First-principles data

At the DFT-HSE06 level, Rb₂CdGeSe₄ [I4̄, tetragonal] ([100]–[001] shear strain: +4.5%) shows a theoretical band gap Eg of 2.48 eV.
At the evGW0@r2SCAN level, C₄H₁₁NO₂S [Pmn2₁, orthorhombic] ([100]–[001] shear strain: +2.25%) shows a theoretical minimum vertical band gap of 9.836 eV.
According to PET-OMat-S (machine-learned potential), CrAu₅As [P4/mmm, tetragonal] (remark: not the ground state; without LO-TO splitting) has a top zone-centre optical mode of 167 cm-1.
At the PBEsol+DMFT level, HMnOBr [Cmc2₁, orthorhombic] shows a largest paramagnetic-state d-shell local moment at long times of 4.875 μB and a largest instantaneous d-electron local moment of 4.887 μB.
At the DFT-HSE06 level, BaCaSr2Zn2Bi4 [Cm] (-1.5% biaxial strain in the (001) plane) shows a theoretical minimum vertical band gap of 0.281 eV.
At the PET-OMat-S (machine-learned potential) level, Ni₇Mg [Fm3̄m, cubic] (under biaxial strain of +0.5% in the (001) plane) shows an average volume per atom of 11.3 Å³ per atom.
At the HSE06+D3 level, C₁₆H₂₈CuN₂O₂ [C2/c, monoclinic] (under biaxial strain of -2.25% in the (100) plane) shows a largest local magnetic moment (spin contribution) of 0.693 μB.
At the BEEF-vdW level, Ag₄Au₅Zn [P2/m, monoclinic] shows an electronic density of states near the Fermi level (within about 0.2 eV) of 0.274 states/eV per atom.
According to AM05, Pb2HgSeTe2 [Imm2] has an electronic density of states near the Fermi level (within about 0.2 eV) of 0.342 states/eV per atom.
According to DFT-PBEsol, Ta₂Si₃ [C2/m, monoclinic] has an average volume per atom of 14.9 Å³ per atom.
According to MS-B86bl, Zn₂CdS₃ [Cmc2₁, orthorhombic] (remark: doubtful: it includes the strain energy of another functional's geometry) has a formation energy per atom of -0.66 eV atom⁻¹.
At the HSEsol level, ScCr₂Ge₂ [I4/mmm, tetragonal] shows a theoretical band gap Eg of 0.00 eV.
At the r2SCAN+rVV10 level, In₄CuO₇ [C2/m, monoclinic] shows a formation energy per atom of -1.51 eV atom⁻¹.
According to DFT-r2SCAN, NbAu₂ [P6/mmm, hexagonal] (under biaxial strain of +1% in the (0001) plane) (remark: doubtful) has a mean carrier speed at the Fermi energy of 5.983 10⁵ m/s.
At the PET-OMat-S (machine-learned potential) level, Pt2NiAgCo8 [P2/m] (+1% uniaxial strain along [010]) shows an average volume per atom of 12.4 Å³ per atom.
At the DFT-PBEsol level, ErSc₂Ga₄ [I4/mmm, tetragonal] shows a largest local magnetic moment (spin contribution) of 2.509 μB.
According to PET-OMAD-S (machine-learned potential), In₂ZrC [P6₃/mmc, hexagonal] (remark: doubtful: it relaxed to a cell whose proportions differ from the given one's by over 8%) has a stiffness matrix element C44 of 52.48 GPa, a Poisson's ratio (Hill) of 0.302, a polycrystalline longitudinal elastic wave velocity vl of 4.718 km/s, a transverse acoustic velocity vT in polycrystalline form of 2.511 km/s and a ΘD (elastic) of 316.5 K.
According to DFT-r2SCAN, HfNiCuAl [P-3m1] has an electronic density of states near the Fermi level (within about 0.2 eV) of 0.423 states/eV per atom.
According to DFT (LDA), Ir₅Co₇ [P3m1, trigonal] (remark: not the ground state) has an electronic density of states near the Fermi level (within about 0.4 eV) of 1.217 states/eV per atom, a spin polarization ratio near the Fermi energy of -4.60 % and a largest local magnetic moment (spin contribution) of 1.724 μB.
At the DFT-HSE06 level, copper aluminium disulphide (CuAlS₂) [P1, triclinic] (remark: doubtful: it includes the strain energy of another functional's geometry) shows an energy per atom referenced to the I4̄2d atomic arrangement of 64.00 meV/atom.
At the LAK level, In3GaAl2As5P [Cm] shows a strong-absorption onset (α = 10 μm⁻¹) of 2.373 eV, a spectral reflectance at 589 nm of 31.70 %, a RI at 589 nm of 3.556, an imaginary refractive index (589 nm) of 0.264, a RI at 193 nm of 1.417 and an imaginary refractive index (193 nm) of 2.642.
At the SOGGA11 level, wurtzite zinc monoselenide [P6₃mc, hexagonal] (uniaxial strain ∥ [112̄0]: -3%) shows a harmonic average of the effective mass of holes over crystal directions of 0.412 m_0, a strain energy per atom of 5.085 meV/atom and a uniaxial stress (tension positive) of -2.034 GPa. As measured, unstrained ZnSe (zincblende, F-43m) has a hole mass of 0.6 m_e.
At the DFT-r2SCAN level, Ca3Ga3Si2SbO14 [P321] shows an effective mass of electrons of 0.46 m_0.
At the HSE06+D3 level, C₂H₄S₂ [Pna2₁, orthorhombic] shows a d_max from C to its first coordination shell of 1.714 Å.
At the DFT-HSE06 level, SnTe₃ [P4/nmm, tetragonal] (P21/m before relaxation) (remark: doubtful: it includes the strain energy of another functional's geometry) shows a relative energy E_rel (reference: P4/nmm structure) of 0.03 meV/atom.
At the SCAN+rVV10 level, tetragonal molybdenum monoboride (at 6 gigapascals) shows an average volume per atom of 10.1 Å³ per atom. When MoB (I41/amd) at ambient pressure is measured, the volume is 10.23 Å³/atom (diffraction).
According to r2SCAN+D3(BJ)+SOC, CsScS₂ [P6₃/mmc, hexagonal] has an average volume per atom of 25.4 Å³ per atom.
According to mBEEF, krypton (Kr) [Fm3̄m, cubic] (under biaxial strain of +2% in the (111) plane) has a theoretical band gap Eg of 7.79 eV. When unstrained Kr (solid, Fm-3m) is measured, the band gap is 11.6 eV (single crystal).
According to HSE06+D3(BJ), C₄H₆Te₄ [P2₁/c, monoclinic] has an electronic density of states near the Fermi level (within about 0.4 eV) of 0.092 states/eV per atom.
At the rev-vdW-DF2 level, In₂ZrI₆ [R3̄, rhombohedral] shows a formation energy per atom of -1.05 eV atom⁻¹.
According to PET-OMat-S (machine-learned potential), Na2PdS2 [Cmc21] has a Hill-averaged shear modulus GH of 14.83 GPa, an E_Hill of 39.48 GPa, a Poisson's ratio (Hill) of 0.331, a polycrystalline longitudinal elastic wave velocity vl of 4.093 km/s, a transverse acoustic velocity vT in polycrystalline form of 2.057 km/s and a ΘD (elastic) of 250.9 K.
According to DFT-HSE06, niobium monoselenide (NbSe) [Cmcm, orthorhombic] has a theoretical band gap Eg of 0.00 eV.